DFT results

Formula, Space group, Theory, Computed energy band gap [eV], experimental value
ZrGe2O6, P-31m, HSE06, 5.33, -
Ti2GaN, P63/mmc, r2SCANh, 0.00, -
Pb16FeZr15O48, P1, HSE06, 1.71, -
Ba2GaSe4, P2_1/c, HSE06, 1.91, band gap = 1.63 eV (UV/vis/NIR diffuse reflectance)
Ba2BeN2, I4/mmm, HSE06, 1.71, -
CdGaAl3Sb4Se, R3m, DD-RSH-CAM with spin-orbit coupling, 1.25, -
Cd2Sn2As3P, C2, HSE06+D3, 0.66, -
Li3LuO3, R-3, HSE06, 6.29, -